Calculated properties

O6 Sb2 Zn1 (space group C2/m) (at a pressure of 20 GPa) was studied in GLLB-SC, where its calculated VBM–CBM gap equals 2.68 eV. In experiments on O6 Sb2 Zn1 (tri-rutile, P42/mnm) at ambient pressure, the band gap is 3.38 eV (single crystal, optical absorption).
Co1 Fe1 Nb10 (space group I4/mmm) was studied in vdW-DF2, where its calculated VBM–CBM gap equals 0.00 eV.
Within r2SCAN meta-GGA, L12 LaPd3 (space group Pm-3m) is found to have a calculated VBM–CBM gap of 0.00 eV. In experiments on LaPd3 (Pm-3m), the band gap is 0 eV (a metal, no gap).
Within DFT (PBEsol), Al1 Ni4 Ru3 (space group Pmmm) is found to have a calculated VBM–CBM gap of 0.00 eV.
As1 Cr1 Rh1 (space group P-62m) (spin-parallel state) was studied in WC, where its calculated VBM–CBM gap equals 0.00 eV. Experiment gives As1 Cr1 Rh1 (P-62m) a band gap of 0 eV (a metal, no gap).
Within r2SCAN+SOC, Ga4 Sc1 Ta2 (space group I4/mmm) ((001) biaxial strain, ε∥ = +1.5%, ε⊥ = 0) is found to have a calculated VBM–CBM gap of 0.00 eV.
Al5 In1 N6 (space group P3m1) (biaxial ε∥ = -2%, (0001) plane) was studied in HSE06@PBE, where its calculated VBM–CBM gap equals 2.43 eV.
Within HSE06 hybrid DFT, Al1 In1 S5 Te1 (space group P1) is found to have a calculated VBM–CBM gap of 2.44 eV.
C10H12P2O4 (space group P-1) was studied in HSEsol, where its calculated VBM–CBM gap equals 4.71 eV.
Ba3 Cu4 La1 (space group P4/mmm) (lattice parameters set to Ba3LaAu4 values) was studied in HSE06 hybrid DFT, where its calculated VBM–CBM gap equals 0.00 eV.
Within B3LYP, Ge3 P4 (space group P-43m) is found to have a calculated VBM–CBM gap of 1.43 eV.
Within HSE12s, Re2 Se5 Sn2 Te3 (space group P3m1) (at a pressure of 6 GPa) is found to have a calculated VBM–CBM gap of 0.00 eV.
Within BLYP, V4 W1 (space group R-3m) (at a pressure of 4.5 GPa) is found to have a calculated VBM–CBM gap of 0.00 eV.
SrLaZn2Si2 (space group P-3m1) (+2.25% biaxial strain in the (0001) plane, other dimensions held) was studied in HSE06 hybrid DFT, where its calculated VBM–CBM gap equals 0.00 eV.
Pt2In (space group P63/mmc) (-2% biaxial strain in the (0001) plane) was studied in LDA (VWN), where its calculated VBM–CBM gap equals 0.00 eV.
Within HSE06+D3, GeH3Cl (space group Cmc21) is found to have a calculated VBM–CBM gap of 6.16 eV.